Relaxed structures from a DFT study of interstitial Pd in GeO2 (P42/mnm)

They can include metastable forms and reference structures, such as a clean host or a free molecule. Learned potentials proposed many of the starting structures, and made any amorphous part.

A periodic cell (Ge32O64Pd, charge +2, net moment 2 μB), relaxed in HSE06 with forces of up to 0.13 eV/Å left:
97
Lattice="0 8.8233 -5.7402 8.8233 0 -5.7402 -8.8233 0 -5.7402" pbc="T T T"
O 0.815 7.959 -15.833
O -1.331 7.472 -14.364
O 1.347 5.778 -14.348
O 0.863 3.684 -12.937
O -0.858 5.299 -12.92
Ge -2.165 6.618 -12.912
Ge 2.23 6.641 -12.917
O -3.492 7.99 -12.926
O 0.887 7.995 -12.927
O 5.264 7.972 -12.927
O 1.189 1.724 -11.481
O -1.333 3.077 -11.481
O 3.101 3.131 -11.481
Ge -4.361 4.375 -11.481
Ge -0.017 4.473 -11.481
Ge 4.44 4.45 -11.481
O -3.047 5.771 -11.481
O 1.357 5.806 -11.481
O 5.751 5.767 -11.481
O -5.569 7.123 -11.481
O 7.381 7.43 -11.481
O -1.333 7.501 -11.481
O 3.082 7.486 -11.481
Ge 8.518 8.773 -11.481
O 5.308 3.572 -10.053
Ge -2.164 6.618 -10.05
O -0.887 0.858 -10.035
Ge -2.215 2.23 -10.049
Ge 2.172 2.414 -10.025
O -3.521 3.549 -10.042
O 0.862 3.684 -10.024
O -5.242 5.164 -10.024
O -0.858 5.299 -10.042
O 3.575 5.279 -10.033
Ge -6.552 6.433 -10.024
Ge 2.23 6.642 -10.045
Ge 6.579 6.594 -10.016
O -3.492 7.99 -10.035
O 0.887 7.995 -10.034
O 5.265 7.972 -10.034
O 1.375 1.383 -8.659
O -5.754 7.465 -8.659
Ge -4.404 0.012 -8.614
Ge 0.025 0.013 -8.607
Ge 4.42 0.012 -8.608
O -3.047 1.376 -8.597
O -5.727 3.07 -8.614
O -1.318 3.079 -8.633
O 3.096 3.07 -8.608
O 7.505 3.08 -8.589
Ge -4.364 4.396 -8.591
Ge 4.459 4.396 -8.63
Ge -0.015 4.452 -8.591
Ge 8.808 4.452 -8.63
O -3.061 5.769 -8.633
O 1.347 5.777 -8.614
O 5.763 5.769 -8.588
O -1.332 7.472 -8.598
O 3.07 7.465 -8.562
O -0.82 0.876 -7.188
O 3.557 0.854 -7.187
Ge 2.215 2.207 -7.176
Ge 6.609 2.23 -7.172
Ge -2.135 2.255 -7.205
Ge -6.651 2.414 -7.196
O 5.302 3.549 -7.179
O -3.515 3.572 -7.168
O 0.87 3.569 -7.188
O 3.582 5.164 -7.198
O -5.249 5.279 -7.188
O -0.864 5.276 -7.168
Ge 2.272 6.433 -7.198
Ge -2.244 6.594 -7.205
O -5.193 0.889 -7.129
O 0.814 7.959 -7.128
Pd -6.602 0.014 -5.741
Ge 0.029 0.017 -5.741
Ge 4.415 0.008 -5.74
Ge -4.073 0.076 -5.74
O 5.777 1.347 -5.741
O -2.936 1.418 -5.741
O 1.362 1.362 -5.741
O 3.087 3.042 -5.741
O -1.307 3.082 -5.741
Ge 0.005 4.398 -5.741
O 1.344 5.718 -5.741
O -5.193 0.889 -4.353
O -0.82 0.876 -4.294
O 3.557 0.854 -4.294
Ge 2.215 2.207 -4.306
Ge -2.135 2.254 -4.276
O 0.869 3.57 -4.293
O -0.863 5.276 -4.313
Ge 0.025 0.013 -2.874
O -3.047 1.375 -2.884
O 1.375 1.383 -2.823
O -0.887 0.858 -1.446

A periodic cell (Ge32O64Pd, charge +4), relaxed in DD-RSH-CAM with forces of up to 0.53 eV/Å left:
97
Lattice="0 8.8233 -5.7402 8.8233 0 -5.7402 -8.8233 0 -5.7402" pbc="T T T"
O 0.901 8.068 -15.951
O -1.31 7.465 -14.383
O 1.314 5.774 -14.344
O 0.814 3.661 -12.915
O -0.871 5.284 -12.919
Ge -2.154 6.603 -12.911
Ge 2.198 6.634 -12.905
O 5.254 7.947 -12.91
O -3.502 7.976 -12.929
O 0.866 8.008 -12.938
O 1.26 1.615 -11.475
O -1.367 3.052 -11.474
O 3.062 3.127 -11.474
Ge -4.352 4.352 -11.474
Ge -0.064 4.474 -11.474
Ge 4.419 4.457 -11.474
O -3.049 5.774 -11.474
O 1.326 5.803 -11.474
O 5.739 5.753 -11.474
O -5.671 7.208 -11.474
O 7.377 7.389 -11.474
O -1.349 7.498 -11.474
O 3.051 7.473 -11.474
Pd -6.616 8.818 -11.473
Ge 4.389 8.808 -11.474
Ge 8.41 8.773 -11.474
O -0.914 0.851 -10.019
Ge -2.262 2.223 -10.037
Ge 2.142 2.468 -10.002
O -3.545 3.543 -10.029
O 5.279 3.572 -10.05
O 0.813 3.661 -10.033
O -5.23 5.166 -10.033
O -0.871 5.284 -10.029
O 3.552 5.269 -10.021
Ge -6.558 6.361 -10.004
Ge -2.154 6.603 -10.037
Ge 2.198 6.634 -10.043
Ge 6.571 6.563 -10.013
O 5.254 7.947 -10.037
O -3.501 7.976 -10.019
O 0.866 8.008 -10.01
O 1.362 1.391 -8.663
O -5.778 7.436 -8.662
Ge -0.007 0.06 -8.578
O -3.107 1.362 -8.565
O 5.717 1.361 -8.643
O -5.73 3.053 -8.606
O -1.354 3.057 -8.628
O 3.093 3.053 -8.602
O 7.469 3.057 -8.581
Ge -4.368 4.398 -8.579
Ge -0.048 4.429 -8.579
Ge 4.455 4.397 -8.629
Ge 8.776 4.429 -8.629
O -3.062 5.77 -8.628
O 1.315 5.774 -8.604
O 5.761 5.77 -8.58
O -1.309 7.465 -8.565
Ge -4.41 8.766 -8.578
Ge 4.413 8.767 -8.629
O 3.044 7.436 -8.546
O 3.541 0.819 -7.198
O -0.847 0.879 -7.17
Ge 2.209 2.192 -7.165
Ge 6.561 2.223 -7.171
Ge -2.164 2.263 -7.195
Ge -6.681 2.468 -7.206
O 5.278 3.543 -7.179
O -3.544 3.572 -7.158
O 0.855 3.558 -7.187
O 3.594 5.166 -7.175
O -5.272 5.268 -7.187
O -0.872 5.254 -7.159
Ge 2.266 6.36 -7.204
Ge -2.252 6.563 -7.195
O -5.319 0.76 -6.997
O 0.901 8.069 -6.997
Ge 0.018 0.019 -5.734
Ge -4.005 0.052 -5.734
O 5.756 1.329 -5.734
O -2.97 1.437 -5.734
O 1.356 1.353 -5.734
O 3.081 3.023 -5.734
O -1.332 3.073 -5.734
Ge -0.012 4.369 -5.734
O 1.345 5.699 -5.734
O -5.317 0.76 -4.472
O 3.541 0.819 -4.27
O -0.847 0.879 -4.298
Ge 2.209 2.192 -4.303
Ge -2.164 2.263 -4.273
O 0.856 3.558 -4.281
O -0.872 5.254 -4.309
Ge -0.007 0.06 -2.89
O 1.362 1.391 -2.805
O -0.914 0.851 -1.449

A periodic cell (Ge32O64Pd, charge +3, net moment 1 μB), relaxed in DD-RSH-CAM with forces of up to 0.42 eV/Å left:
97
Lattice="0 8.8233 -5.7402 8.8233 0 -5.7402 -8.8233 0 -5.7402" pbc="T T T"
O 0.818 8.005 -15.881
O -1.341 7.461 -14.369
O 1.322 5.76 -14.338
O 0.826 3.654 -12.915
O -0.868 5.285 -12.915
Ge -2.167 6.607 -12.906
Ge 2.205 6.635 -12.907
O -3.508 7.973 -12.914
O 0.864 7.994 -12.932
O 5.239 7.954 -12.923
O 1.282 1.631 -11.474
O -1.364 3.06 -11.474
O 3.079 3.131 -11.474
Ge 4.424 4.448 -11.474
Ge -0.05 4.47 -11.474
O -3.051 5.766 -11.474
O 1.338 5.798 -11.474
O 5.731 5.751 -11.474
O -5.694 7.194 -11.474
O 7.344 7.394 -11.474
O -1.347 7.493 -11.474
O 3.053 7.476 -11.474
Ge 8.433 8.739 -11.475
Pd -6.619 8.818 -11.474
Ge 4.391 8.813 -11.474
O -0.908 0.853 -10.035
Ge -2.249 2.219 -10.042
Ge 2.163 2.446 -10.003
O -3.547 3.542 -10.033
O 5.285 3.568 -10.044
O 0.825 3.654 -10.033
O -5.242 5.172 -10.033
O -0.868 5.285 -10.033
O 3.557 5.27 -10.022
Ge -6.578 6.383 -10.006
Ge -2.168 6.607 -10.042
Ge 2.205 6.635 -10.041
Ge 6.556 6.569 -10.007
O -3.507 7.973 -10.034
O 0.863 7.994 -10.016
O 5.239 7.954 -10.025
O 1.371 1.383 -8.663
O -5.787 7.443 -8.663
Ge 0.003 0.023 -8.602
O -3.076 1.365 -8.579
O -5.737 3.067 -8.612
O -1.345 3.065 -8.632
O 3.086 3.067 -8.596
O 7.478 3.065 -8.577
Ge -4.374 4.396 -8.584
Ge -0.042 4.431 -8.584
Ge 4.45 4.396 -8.624
Ge 8.781 4.431 -8.624
O -3.071 5.762 -8.632
O 1.322 5.76 -8.61
O 5.752 5.762 -8.576
O -1.341 7.462 -8.58
Ge -4.42 8.803 -8.603
Ge 4.403 8.803 -8.605
O 3.036 7.442 -8.545
O 3.544 0.833 -7.192
O -0.832 0.873 -7.183
Ge 2.202 2.191 -7.168
Ge 6.575 2.219 -7.166
Ge -2.149 2.258 -7.201
Ge -6.661 2.446 -7.205
O 5.276 3.542 -7.175
O -3.538 3.568 -7.163
O 0.85 3.556 -7.186
O 3.582 5.173 -7.175
O -5.266 5.27 -7.186
O -0.879 5.258 -7.164
Ge 2.245 6.382 -7.202
Ge -2.268 6.569 -7.202
O -5.235 0.823 -7.066
O 0.816 8.004 -7.068
Ge 0.016 0.013 -5.734
Ge -4.026 0.086 -5.734
O 5.755 1.333 -5.734
O -2.937 1.432 -5.734
O 1.355 1.35 -5.734
O 3.069 3.029 -5.734
O -1.325 3.075 -5.734
Ge -0.017 4.378 -5.734
Ge 4.458 4.357 -5.734
O 1.327 5.694 -5.734
O -5.233 0.823 -4.401
O 3.544 0.832 -4.276
O -0.832 0.872 -4.286
Ge 2.202 2.191 -4.3
Ge -2.149 2.258 -4.267
O 0.85 3.557 -4.282
O -0.879 5.258 -4.305
Ge 0.003 0.023 -2.865
O -3.075 1.365 -2.888
O 1.371 1.383 -2.805
O -0.908 0.854 -1.433

A periodic cell (Ge32O64Pd, charge +2), relaxed in DD-RSH-CAM with forces of up to 0.17 eV/Å left:
97
Lattice="0 8.8233 -5.7402 8.8233 0 -5.7402 -8.8233 0 -5.7402" pbc="T T T"
O 0.839 7.972 -15.87
O -1.332 7.476 -14.369
O 1.348 5.772 -14.344
Ge -4.406 8.821 -14.342
O 0.858 3.662 -12.925
O -0.849 5.298 -12.916
Ge -2.161 6.629 -12.909
Ge 2.236 6.647 -12.921
O -3.513 8.009 -12.9
O 0.88 7.998 -12.94
O 5.256 7.97 -12.923
O 1.3 1.656 -11.478
O -1.335 3.071 -11.478
O 3.108 3.147 -11.48
Ge -4.37 4.378 -11.483
Ge -0.009 4.471 -11.479
Ge 4.446 4.453 -11.478
O -3.045 5.777 -11.484
O 1.368 5.803 -11.488
O 5.754 5.76 -11.483
O -5.68 7.191 -11.484
O 7.359 7.413 -11.482
O -1.338 7.502 -11.486
O 3.075 7.489 -11.482
Ge 8.516 8.719 -11.513
O -0.866 0.84 -10.061
Ge -2.218 2.22 -10.053
Ge -2.175 6.614 -10.059
Ge 2.229 6.638 -10.054
Ge 2.231 2.406 -10.01
O -3.53 3.55 -10.046
O 0.864 3.646 -10.041
O 5.307 3.584 -10.037
O -5.237 5.185 -10.036
O -0.852 5.289 -10.048
O 3.588 5.287 -10.032
Ge -6.567 6.425 -10.018
Ge 6.576 6.588 -10.015
O -3.513 7.989 -10.042
O 0.875 7.986 -10.048
O 5.256 7.966 -10.028
O 1.397 1.383 -8.659
O -5.765 7.468 -8.661
Ge 0.027 0.028 -8.62
Ge 4.435 0.032 -8.596
O -3.046 1.373 -8.592
O -5.728 3.076 -8.617
O -1.324 3.067 -8.642
O 3.087 3.103 -8.583
O 7.508 3.088 -8.582
Ge -4.364 4.4 -8.597
Ge -0.01 4.431 -8.607
Ge 4.454 4.417 -8.615
Ge 8.808 4.448 -8.624
O 1.358 5.745 -8.639
O -3.064 5.76 -8.639
O 5.768 5.782 -8.579
O -1.377 7.47 -8.621
O 3.048 7.465 -8.562
Ge 0.01 8.816 -8.626
O -0.811 0.882 -7.194
O 3.57 0.862 -7.173
Ge 2.216 2.21 -7.167
Ge 6.619 2.234 -7.163
Ge -2.131 2.261 -7.207
Ge -6.636 2.421 -7.202
O -3.517 3.574 -7.172
O 0.856 3.561 -7.19
O 5.296 3.559 -7.173
O 3.58 5.202 -7.181
O -5.24 5.279 -7.191
O -0.863 5.265 -7.184
Ge 2.213 6.442 -7.212
Ge -2.249 6.581 -7.216
O 0.715 7.874 -7.199
O -5.218 0.875 -7.091
Pd -6.601 0.014 -5.741
Ge 0.029 0.018 -5.748
Ge 4.415 0.007 -5.733
Ge -4.072 0.13 -5.708
O 5.783 1.347 -5.736
O -2.915 1.436 -5.739
O 1.369 1.359 -5.74
O 3.076 3.045 -5.734
O -1.31 3.088 -5.738
Ge -0.001 4.396 -5.743
O 1.336 5.702 -5.741
O -0.812 0.878 -4.298
O 3.564 0.851 -4.282
O -5.094 0.974 -4.282
Ge 2.209 2.201 -4.301
Ge -2.13 2.268 -4.265
O 0.861 3.569 -4.289
O -0.862 5.274 -4.309
O -3.002 1.378 -2.861
O 1.386 1.38 -2.821
O -0.865 0.86 -1.44

A periodic cell (Ge32O64Pd, charge +1, net moment 1 μB), relaxed in DD-RSH-CAM with forces of up to 0.16 eV/Å left:
97
Lattice="0 8.8233 -5.7402 8.8233 0 -5.7402 -8.8233 0 -5.7402" pbc="T T T"
O 0.719 7.779 -15.694
O -1.4 7.466 -14.337
Ge 0 8.797 -14.343
O 0.852 3.673 -12.937
O -0.876 5.289 -12.911
Ge -2.204 6.615 -12.899
Ge 2.226 6.624 -12.909
O -3.543 7.983 -12.905
O 0.862 7.973 -12.912
O 5.247 7.96 -12.92
O 1.214 1.838 -11.477
O -1.347 3.064 -11.477
O 3.127 3.143 -11.471
Ge 4.443 4.435 -11.473
Ge -0.023 4.462 -11.48
O -3.068 5.763 -11.477
O 1.359 5.789 -11.477
O 5.748 5.751 -11.475
O -5.689 7.232 -11.463
O 7.36 7.4 -11.481
O -1.358 7.483 -11.481
O 3.066 7.476 -11.475
Ge 8.539 8.691 -11.511
Ge 0.009 8.819 -11.482
Ge 4.403 8.822 -11.474
O -0.864 0.813 -10.058
Ge -2.2 6.614 -10.054
O 0.862 7.971 -10.051
Ge -2.214 2.208 -10.05
Ge 2.185 2.43 -10.021
O -3.548 3.539 -10.046
O 5.298 3.568 -10.03
O 0.85 3.688 -10.012
O -5.258 5.185 -10.028
O -0.876 5.288 -10.044
O 3.579 5.275 -10.029
Ge -6.603 6.448 -10.005
Ge 2.22 6.621 -10.041
Ge 6.562 6.582 -10.004
O -3.528 7.969 -10.046
O 5.243 7.962 -10.031
O 1.378 1.374 -8.657
Ge -4.425 0.006 -8.597
O -3.042 1.357 -8.604
O -5.748 3.068 -8.616
O -1.333 3.056 -8.634
O 3.07 3.087 -8.587
O 7.492 3.064 -8.585
Ge -4.385 4.389 -8.597
Ge -0.025 4.447 -8.593
Ge 4.433 4.407 -8.607
Ge 8.799 4.436 -8.614
O -7.455 5.723 -8.577
O -3.077 5.748 -8.63
O 1.361 5.742 -8.622
O 5.744 5.756 -8.581
O -5.771 7.456 -8.637
O -1.392 7.46 -8.616
O 3.05 7.463 -8.578
Ge 0.009 8.801 -8.626
O -0.825 0.859 -7.188
O 3.561 0.85 -7.178
Ge -2.157 2.232 -7.199
Ge 2.195 2.193 -7.173
Ge 6.612 2.219 -7.165
Ge -6.634 2.382 -7.189
O 5.274 3.544 -7.168
O -3.524 3.562 -7.175
O 0.839 3.554 -7.182
O 3.563 5.207 -7.176
O -5.239 5.271 -7.18
O -0.879 5.259 -7.171
Ge 2.206 6.5 -7.192
Ge -2.263 6.577 -7.211
O 0.737 7.828 -7.248
O -5.221 0.88 -7.132
Ge -4.182 0.085 -5.73
O 1.352 1.346 -5.739
O 5.778 1.337 -5.737
O -2.953 1.389 -5.744
O 3.055 3.037 -5.737
O -1.33 3.066 -5.736
Ge -0.009 4.387 -5.735
Ge 4.423 4.378 -5.738
O 1.33 5.703 -5.734
Pd -6.821 0.069 -5.552
O -5.108 0.934 -4.303
O -0.829 0.858 -4.297
O 3.555 0.851 -4.292
Ge -2.162 2.234 -4.275
Ge 2.192 2.194 -4.301
O 0.844 3.556 -4.291
O -0.876 5.261 -4.298
Ge -4.4 0.008 -2.868
O -3.019 1.357 -2.857
O 1.366 1.37 -2.829
O -0.868 0.83 -1.44

A periodic cell (Ge32O64Pd), relaxed in DD-RSH-CAM with forces of up to 0.20 eV/Å left:
97
Lattice="0 8.8233 -5.7402 8.8233 0 -5.7402 -8.8233 0 -5.7402" pbc="T T T"
O 0.714 7.689 -15.596
O -1.417 7.471 -14.327
Ge -0.011 8.779 -14.318
O 0.872 3.713 -12.976
O -0.885 5.293 -12.932
Ge -2.216 6.607 -12.906
Ge 2.224 6.611 -12.907
O 0.855 7.947 -12.885
O 5.282 7.948 -12.9
O -3.552 7.959 -12.915
O 0.994 1.774 -11.83
O -1.358 3.068 -11.494
O 3.064 3.115 -11.482
Ge -0.025 4.449 -11.526
O -3.056 5.738 -11.486
O 1.36 5.772 -11.47
O 5.768 5.758 -11.471
O -5.728 7.37 -11.469
O 7.433 7.442 -11.478
O -1.349 7.452 -11.483
O 3.071 7.463 -11.474
Ge -0.001 8.802 -11.477
Ge 8.654 8.795 -11.54
O -0.862 5.263 -10.054
O 0.857 7.959 -10.05
O -0.868 0.819 -10.038
Ge -2.206 2.201 -10.049
Ge 2.133 2.473 -10.01
O -3.55 3.544 -10.05
O 0.807 3.646 -10.038
O 5.275 3.554 -10.041
O -5.247 5.221 -10.04
O 3.565 5.26 -10.038
Ge -6.614 6.506 -10.008
Ge -2.184 6.589 -10.049
Ge 2.212 6.618 -10.041
Ge 6.596 6.609 -10.022
O -3.482 7.894 -10.044
O 5.254 7.969 -10.038
Ge -4.423 0.013 -8.603
O -3.044 1.355 -8.609
O -5.747 3.066 -8.637
O -1.343 3.059 -8.618
O 3.056 3.078 -8.591
Ge -4.384 4.399 -8.603
Ge -0.026 4.447 -8.585
Ge 4.428 4.419 -8.609
Ge 8.812 4.44 -8.63
O -7.415 5.702 -8.576
O -3.047 5.731 -8.607
O 1.356 5.758 -8.61
O 5.748 5.754 -8.605
O -5.742 7.448 -8.612
O -1.345 7.43 -8.612
O 3.058 7.464 -8.601
Ge -4.335 8.779 -8.594
Ge 0.01 8.81 -8.63
O 1.299 1.39 -8.521
O -0.859 0.828 -7.166
O 3.586 0.836 -7.175
O -5.23 0.861 -7.162
Ge -2.175 2.207 -7.184
Ge 2.197 2.173 -7.158
Ge 6.618 2.211 -7.181
Ge -6.619 2.294 -7.239
O -3.545 3.546 -7.169
O 5.261 3.544 -7.182
O 0.845 3.576 -7.175
O 3.563 5.242 -7.177
O -5.232 5.263 -7.173
O -0.865 5.266 -7.161
Ge -2.216 6.591 -7.188
Ge 2.205 6.594 -7.172
O 0.818 7.931 -7.216
O -2.984 1.35 -5.753
Ge -4.258 0.001 -5.732
Ge 4.41 0.002 -5.731
O 1.351 1.341 -5.732
O 5.778 1.347 -5.738
O 3.057 3.041 -5.747
O -1.34 3.063 -5.739
Ge -4.391 4.418 -5.736
Ge 0.006 4.399 -5.739
Ge 4.421 4.394 -5.747
O 1.351 5.736 -5.741
Pd -6.867 0.4 -5.046
O -0.845 0.839 -4.31
O -4.97 0.851 -4.269
O 3.565 0.855 -4.305
Ge -2.183 2.212 -4.295
Ge 2.194 2.197 -4.322
O 0.852 3.568 -4.315
O -0.861 5.269 -4.307
O -3.011 1.351 -2.859
O 1.358 1.365 -2.915
O -1.338 3.067 -2.869
O -0.95 0.781 -1.49

A periodic cell (Ge32O64Pd, charge +2, net moment 2 μB), relaxed in DD-RSH-CAM with forces of up to 0.18 eV/Å left:
97
Lattice="0 8.8233 -5.7402 8.8233 0 -5.7402 -8.8233 0 -5.7402" pbc="T T T"
O 0.796 7.979 -15.847
O 1.351 5.779 -14.354
O -1.34 7.472 -14.367
O 0.854 3.696 -12.936
O -0.855 5.302 -12.921
Ge -2.164 6.62 -12.912
Ge 2.228 6.646 -12.919
O -3.488 7.987 -12.915
O 0.882 8 -12.935
O 5.257 7.973 -12.931
O 1.236 1.74 -11.481
O -1.34 3.079 -11.481
O 3.111 3.145 -11.481
Ge -4.354 4.366 -11.481
Ge -0.025 4.483 -11.481
Ge 4.442 4.453 -11.481
O -3.038 5.77 -11.481
O 1.36 5.813 -11.481
O 5.747 5.766 -11.481
O -5.613 7.109 -11.481
O 7.36 7.418 -11.481
O -1.331 7.498 -11.481
O 3.077 7.487 -11.481
Ge 8.495 8.744 -11.481
O 5.31 3.577 -10.051
O -0.89 0.862 -10.047
Ge -2.215 2.228 -10.05
Ge 2.164 2.439 -10.029
O -3.524 3.546 -10.041
O 0.854 3.696 -10.025
O -5.233 5.152 -10.025
O -0.856 5.303 -10.041
O 3.578 5.279 -10.03
Ge -6.543 6.41 -10.032
Ge -2.164 6.62 -10.049
Ge 2.228 6.645 -10.043
Ge 6.571 6.589 -10.014
O -3.488 7.987 -10.047
O 0.883 7.999 -10.026
O 5.256 7.974 -10.03
O 1.38 1.393 -8.667
O -5.759 7.455 -8.667
Ge -4.402 0.008 -8.603
Ge 0.023 0.017 -8.617
O -3.039 1.376 -8.595
O -5.729 3.071 -8.608
O -1.319 3.079 -8.635
O 3.094 3.071 -8.614
O 7.504 3.079 -8.587
Ge -4.36 4.393 -8.589
Ge 4.463 4.393 -8.632
Ge -0.018 4.455 -8.59
Ge 8.805 4.455 -8.633
O -3.06 5.769 -8.635
O 1.352 5.779 -8.607
O 5.763 5.77 -8.587
O -1.34 7.472 -8.595
O 3.064 7.454 -8.555
O 3.562 0.849 -7.195
O -0.812 0.874 -7.191
Ge 2.216 2.203 -7.18
Ge 6.608 2.228 -7.171
Ge -2.127 2.259 -7.208
Ge -6.659 2.44 -7.192
O 5.3 3.546 -7.18
O -3.513 3.577 -7.17
O 0.866 3.569 -7.191
O 3.59 5.153 -7.196
O -5.246 5.279 -7.191
O -0.866 5.271 -7.17
Ge 2.281 6.41 -7.19
Ge -2.252 6.588 -7.208
O -5.176 0.869 -7.114
O 0.796 7.979 -7.114
Pd -6.6 0.009 -5.741
Ge 0.033 0.018 -5.74
Ge 4.411 0.007 -5.741
Ge -4.05 0.103 -5.741
O -2.916 1.43 -5.741
O 1.368 1.362 -5.741
O 5.775 1.35 -5.74
O 3.084 3.035 -5.741
O -1.303 3.082 -5.741
Ge 0.002 4.395 -5.74
O 1.332 5.702 -5.741
O -5.175 0.869 -4.367
O 3.562 0.848 -4.287
O -0.812 0.875 -4.29
Ge 2.216 2.202 -4.302
Ge -2.127 2.26 -4.274
O 0.867 3.569 -4.29
O -0.867 5.272 -4.311
Ge -4.402 0.008 -2.877
Ge 0.023 0.017 -2.864
O -3.039 1.377 -2.887
O 1.38 1.393 -2.814
O -0.89 0.862 -1.435
